Cu2CdSiSeTe3 [Cm] by GGA-PBEsol (remark: without LO-TO splitting) -> maximum zone-center phonon frequency (no LO-TO splitting) 364 1/cm
Cd4Zn3S5Te2 [R3m] by PET-MAD-S 1.6 (machine-learned potential) (remark: without LO-TO splitting) -> maximum zone-center phonon frequency (no LO-TO splitting) 323 1/cm
WC-type TaC, applied [11-20]–[1-100] shear of +2.25% by PET-OMat-S (machine-learned potential) (remark: without LO-TO splitting) -> maximum zone-center phonon frequency (no LO-TO splitting) 493 1/cm
Sc2InN3 [Immm], under 5 GPa pressure by GGA-PBEsol (remark: without LO-TO splitting) -> maximum zone-center phonon frequency (no LO-TO splitting) 565 1/cm
CaCoF6 [R-3m], using the BaCoF6 cell parameters by r²SCAN (remark: without LO-TO splitting) -> maximum zone-center phonon frequency (no LO-TO splitting) 530 1/cm
Pb2GeSn [R-3m] by LDA (remark: without LO-TO splitting) -> maximum zone-center phonon frequency (no LO-TO splitting) 234 1/cm
MgZnO2 [C2/c] by GGA-PBEsol (remark: without LO-TO splitting) -> maximum zone-center phonon frequency (no LO-TO splitting) 685 1/cm
TiSi2C3 [P3m1] by PET-OMAD-S (machine-learned potential) (remark: without LO-TO splitting) -> maximum zone-center phonon frequency (no LO-TO splitting) 818 1/cm
HfZr2VN4 [P3m1] by GGA-PBEsol (remark: without LO-TO splitting) -> maximum zone-center phonon frequency (no LO-TO splitting) 652 1/cm
Ag3AsSe4 [P-43m], (111) biaxial strain, ε = -1.6% by r²SCAN (remark: without LO-TO splitting) -> maximum zone-center phonon frequency (no LO-TO splitting) 238 1/cm
anti-ThCr2Si2-type La2BiO2, applied [001]–[100] shear of +1.12% by r²SCAN (remark: without LO-TO splitting) -> maximum zone-center phonon frequency (no LO-TO splitting) 431 1/cm
CaCd2ZnSe4 [R3m] by PET-MAD-S 1.6 (machine-learned potential) (remark: without LO-TO splitting) -> maximum zone-center phonon frequency (no LO-TO splitting) 256 1/cm
inverse perovskite Ca3SnO, (110) biaxial strain, ε = +0.75% by r²SCAN (remark: without LO-TO splitting) -> maximum zone-center phonon frequency (no LO-TO splitting) 294 1/cm
Al4Ga [I4/m], on the lattice of Al4Si by GGA-PBEsol (remark: without LO-TO splitting) -> maximum zone-center phonon frequency (no LO-TO splitting) 316 1/cm
SiGe [P6_3mc], (10-10) biaxial strain, ε = +0.5% by HSE (remark: without LO-TO splitting) -> maximum zone-center phonon frequency (no LO-TO splitting) 419 1/cm; vs measured: Si0.5Ge0.5 (diamond-type random alloy, Fd-3m): highest zone-centre phonon 490 cm⁻¹ (film, 300 K, Raman scattering)
Ba4CaS5 [I4/mmm] by GGA-PBEsol (remark: without LO-TO splitting) -> maximum zone-center phonon frequency (no LO-TO splitting) 289 1/cm